First-principles data

With r2SCAN+D3(BJ)-ATM, we obtain for CaIr2SiGe [P4/nmm, no. 129] a formation enthalpy of -0.86 eV/atom.
Calculations on monoclinic double perovskite MgLa2HfO6 with DFT-LDA (remark: doubtful: it includes the strain energy of another functional's geometry) yield a formation enthalpy of -3.77 eV/atom.
Calculations on a 2D form of 1T-titanium disulfide [P-3m1, no. 164] (1 layer thick) with PET-MAD-S 1.6 (machine-learned potential) (remark: doubtful: it includes the strain energy of another functional's geometry) yield a formation enthalpy of -1.51 eV/atom.
With r2SCAN meta-GGA, we obtain for Sc6PtTe2 [P-62m, no. 189] a formation enthalpy of -0.98 eV/atom.
With rVV10, we obtain for In2Ga4Te5Se [Cm, no. 8] a formation enthalpy of -0.34 eV/atom.
Calculations on a sheet of ZrSnTe4 [Cmc21] (1 layer) with rev-vdW-DF2 yield a formation enthalpy of -0.45 eV/atom.
With rVV10, we obtain for Pd5SnTe2 [I4/mmm, no. 139] a formation enthalpy of -0.38 eV/atom.
Experiment gives EuI2 (P21/c) a formation enthalpy of -574.6 kJ/mol, or -1.985 eV/atom (298 K, Knudsen effusion). Calculations on orthorhombic europium(II) iodide [Pbca, no. 61] with r2SCAN meta-GGA (remark: doubtful: it includes the strain energy of another functional's geometry) yield a formation enthalpy of -2.00 eV/atom.
Calculations on Y3GaS6 [Cmc21, no. 36] with MACE-MPA-0 (machine-learned potential) yield a formation enthalpy of -1.75 eV/atom.
Calculations on NbRh3 [Pm-3m, no. 221] with r2SCAN meta-GGA yield a formation enthalpy of -0.58 eV/atom.
Calculations on In3GaSe3S [Pm] with HSE06+D3(BJ) (remark: doubtful: it includes the strain energy of another functional's geometry) yield a formation enthalpy of -0.63 eV/atom.
Calculations on Hf3Ti2C2N3 [Imm2, no. 44] with GGA-PBEsol yield a formation enthalpy of -1.54 eV/atom.
Calculations on SrLa2Al2Ge4 [Cm] with PET-OMAD-S (machine-learned potential) yield a formation enthalpy of -0.62 eV/atom.
Calculations on La3AgAu [Cmcm] with MACE-MPA-0 (machine-learned potential) yield a formation enthalpy of -0.42 eV/atom.
Calculations on LaCN2Cl [P21/m, no. 11] with PET-MAD-S 1.6 (machine-learned potential) yield a formation enthalpy of -1.51 eV/atom.
With MACE-MPA-0 (machine-learned potential), we obtain for In2ScAgPd2 [I4mm, no. 107] a formation enthalpy of -0.49 eV/atom.
Calculations on Ti3Mo3Al2 [R32, no. 155] with r2SCAN meta-GGA yield a formation enthalpy of -0.29 eV/atom.
With r2SCAN+rVV10, we obtain for Ti12Sn3Pb [Imm2, no. 44] a formation enthalpy of -0.31 eV/atom.
When AlAsO4 (P3121) is measured, the formation enthalpy is -2.4721 eV/atom (298.15 K). With optPBE-vdW, we obtain for AlAsO4 [P21] (remark: doubtful: it includes the strain energy of another functional's geometry) a formation enthalpy of -2.08 eV/atom.
With GGA-PBEsol, we obtain for Cd5HgS3TeSe2 [Cm, no. 8] a formation enthalpy of -0.47 eV/atom.
With DFT-LDA, we obtain for Ti2Ge [I4/mmm] (remark: doubtful: it includes the strain energy of another functional's geometry) a formation enthalpy of -0.67 eV/atom.
Experiment gives AgGaS2 (I-42d) a formation enthalpy of -302.8 kJ/mol, or -0.7846 eV/atom (298 K, EMF). Calculations on silver gallium sulfide (AgGaS2) [Pna21, no. 33] with SevenNet-0 (machine-learned potential) yield a formation enthalpy of -0.51 eV/atom.
With PET-OMat-S (machine-learned potential), we obtain for WSi2C3 [Imm2, no. 44] a formation enthalpy of 0.25 eV/atom.
Calculations on GaAl3SbPAs2 [Amm2, no. 38] with PET-OMat-S (machine-learned potential) yield a formation enthalpy of -0.37 eV/atom.
Calculations on Ni9Pb2Ge [P-3m1, no. 164] with r2SCAN meta-GGA yield a formation enthalpy of 0.06 eV/atom.
Calculations on NbV3O10 [Pm] with r2SCAN+rVV10 yield a formation enthalpy of -2.59 eV/atom.
With rVV10, we obtain for a 2D form of Ti2SnPtSe8 [C2/m, no. 12] (1 layer thick) a formation enthalpy of -0.54 eV/atom.
With WC, we obtain for Pt2GaSi [P21/m, no. 11] (remark: doubtful: it includes the strain energy of another functional's geometry) a formation enthalpy of -0.69 eV/atom.
With MACE-MPA-0 (machine-learned potential), we obtain for Co3Ag [P-6m2] a formation enthalpy of 0.25 eV/atom.
With DFT-LDA, we obtain for Pt12GaPbAl2 [I4/mmm] (remark: doubtful: it includes the strain energy of another functional's geometry) a formation enthalpy of -0.47 eV/atom.
Calculations on SrY2F8 [C2/m] with HSE06 hybrid DFT yield a formation enthalpy of -4.28 eV/atom.
With GGA-PBEsol, we obtain for HfTiV2Ge2 [Cmcm, no. 63] a formation enthalpy of -0.63 eV/atom.